Simulation summary

Task: estimate the B3LYP result for FeO in C2/c.
Answer: net moment 0.00 μB/atom

Q: What does DFT-r2SCAN give for CsYZnTe3 in Cmcm?
A: The calculated band gap is 1.81 eV.

Q: What does DFT-PBE give for sodium magnesium trifluoride in Pnma, No. 62?
A: The energy of formation is -3.22 eV/atom.
Experiment gives it a formation enthalpy of -1716 kJ/mol (298 K).

Task: estimate the DFT-r2SCAN result for BaMgCo2O6 (barium magnesium cobalt oxide) in P-1, No. 2.
Answer: volume 13.1 Å³/atom

Task: estimate the DFT-r2SCAN result for YNi intermetallic in Cmcm, No. 63.
Answer: energy of formation -0.37 eV/atom

Q: What does r²SCANh give for LiAlP2 (lithium aluminum phosphide) in P-421m, No. 113?
A: The energy of formation is -0.53 eV/atom.

Task: estimate the r²SCAN+rVV10 fit to orders, Monte Carlo result for Li3Cr3V2S8 in P-3m1 (transition: Curie).
Answer: Curie temperature by the fit to orders 256 K

Task: estimate the DFT-r2SCAN result for UPa2Sb2N3 in P4/nmm, No. 129.
Answer: volume 19.9 Å³/atom

Task: estimate the r²SCAN+rVV10 result for GdGaF6 in R-3.
Answer: largest atomic moment 6.85 μB, magnetisation 0.74 T and lead of parallel spins over the best other order 0.0 meV per magnetic atom

Q: What does DFT-HSE06 give for chalcopyrite copper aluminium diselenide?
A: The calculated least direct gap is 2.28 eV, the density is 4.70 g/cm³ and the energy above competing phases is -96 meV/atom.
Experiment gives it a band gap of 2.61 eV (diffuse reflectance) and a density of 4.7 g/cm³ (chalcopyrite).

Task: estimate the DFT-r2SCAN result for Na2TiO3 (sodium titanium oxide) in Cmc21, No. 36.
Answer: electronic permittivity by r2SCAN 2.81

Q: What does DFT-PBE give for Cu4Sc5O10 (copper scandium oxide) in C2/m, No. 12?
A: The energy of formation is -2.42 eV/atom.